First-principles data

| Formula | Symmetry | Case | Functional | Result | experiment |
|---|---|---|---|---|---|
| BaAl2PbO6 | R32 | at 6 GPa | PBE | length of lattice vector a 5.401 Å; length of lattice vector c 13.37 Å; density 7.295 g/cc; average distance from each atom to its closest neighbor 2.022 Å; shortest Pb nearest-neighbour distance 2.223 Å; maximum distance from Pb to its first-shell neighbors 2.223 Å | - |
| Zn2AgBiO4 | Pmc21 | - | PBEsol | length of lattice vector a 3.061 Å; lattice parameter b 11.44 Å; length of lattice vector c 6.164 Å; density 7.870 g/cc; average distance from each atom to its closest neighbor 2.051 Å; shortest O nearest-neighbour distance 2.014 Å | - |
| orthorhombic tridymite (silicon(IV) oxide) | C2221 | - | PBE | length of lattice vector a 5.048 Å; lattice parameter b 8.920 Å; length of lattice vector c 8.386 Å; density 2.114 g/cc; average distance from each atom to its closest neighbor 1.620 Å; shortest Si–X distance (X any atom) 1.616 Å | a = 5.034, b = 8.755, c = 8.212 Å (diffraction, on the paper's own axes), density 2.26 g/cm³ (α-tridymite) |
| FePt3 | P4/mmm | - | PBEsol | length of lattice vector a 3.866 Å; length of lattice vector c 3.825 Å; density 18.62 g/cc; average distance from each atom to its closest neighbor 2.719 Å; shortest Fe nearest-neighbour distance 2.719 Å; maximum distance from Fe to its first-shell neighbors 2.734 Å | FePt3 (isoferroplatinum, Pm-3m): density 18.42 g/cm³ (calculated from X-ray cell) |
| WMoS2Te2 | P3m1 | - | rev-vdW-DF2 | length of lattice vector a 3.348 Å; length of lattice vector c 13.28 Å; density 7.717 g/cc; average distance from each atom to its closest neighbor 2.532 Å; shortest W nearest-neighbour distance 2.440 Å; maximum distance from W to its first-shell neighbors 2.723 Å | - |
| gallium monophosphide | R-3m | +0.75% biaxial strain in the (0001) plane | PBEsol | length of lattice vector a 3.856 Å; length of lattice vector c 19.02 Å; density 4.096 g/cc; average distance from each atom to its closest neighbor 2.293 Å; shortest Ga nearest-neighbour distance 2.380 Å; maximum distance from Ga to its first-shell neighbors 2.449 Å | unstrained GaP (zincblende, F-43m): density 4.13 g/cm³ (300 K) |
| bismuth nickel oxide | P4mm | - | PBE | length of lattice vector a 3.774 Å; length of lattice vector c 4.140 Å; density 8.890 g/cc; average distance from each atom to its closest neighbor 2.010 Å | - |
| SnSi5N8 | R-3m | - | PBEsol | length of lattice vector a 5.612 Å; length of lattice vector c 14.01 Å; density 4.838 g/cc; average distance from each atom to its closest neighbor 1.841 Å | - |
| spinel cadmium thiochromite | Fd-3m | no spin | r²SCAN | length of lattice vector a 10.05 Å; density 4.512 g/cc; average distance from each atom to its closest neighbor 2.378 Å | CdCr2S4 (spinel, Fd-3m): a = 10.243 Å, density 4.26 g/cm³ (X-ray) |
| Pb3ZrSn2O9 | Pmm2 | +0.5% biaxial strain in the (001) plane | r²SCAN | length of lattice vector a 4.128 Å; lattice parameter b 12.34 Å; length of lattice vector c 4.155 Å; density 8.587 g/cc; average distance from each atom to its closest neighbor 2.136 Å; shortest O nearest-neighbour distance 1.975 Å | - |
| AgCu2In | R-3m | at 4.5 GPa | r²SCAN | length of lattice vector a 4.391 Å; length of lattice vector c 21.40 Å; density 9.753 g/cc; average distance from each atom to its closest neighbor 2.615 Å; mean bond length between the In site and its 14 nearest neighbours 2.870 Å | - |
| AlMoN2 | P-3m1 | - | PBEsol | length of lattice vector a 2.823 Å; length of lattice vector c 5.271 Å; density 6.889 g/cc; average distance from each atom to its closest neighbor 2.054 Å; shortest Mo nearest-neighbour distance 2.190 Å; maximum distance from Mo to its first-shell neighbors 2.190 Å | - |
| Co3NiSi8 | Cmmm | at 5 GPa | PBEsol | length of lattice vector a 7.456 Å; lattice parameter b 10.57 Å; length of lattice vector c 3.733 Å; density 5.196 g/cc; average distance from each atom to its closest neighbor 2.275 Å | - |
| K3Mn2NiF9 | P63/mmc | - | PBE+U | length of lattice vector a 5.975 Å; length of lattice vector c 14.75 Å | - |
| Li6S2HI | C2 | +3% biaxial strain in the (001) plane | PBEsol | length of lattice vector a 6.863 Å; lattice parameter b 6.215 Å; length of lattice vector c 8.805 Å; density 2.081 g/cc; average distance from each atom to its closest neighbor 2.233 Å; shortest H nearest-neighbour distance 1.861 Å | - |
| AuSbO2 | P4mm | - | PBE+D3(BJ) | length of lattice vector a 3.727 Å; length of lattice vector c 4.214 Å; density 9.950 g/cc; average distance from each atom to its closest neighbor 2.184 Å | - |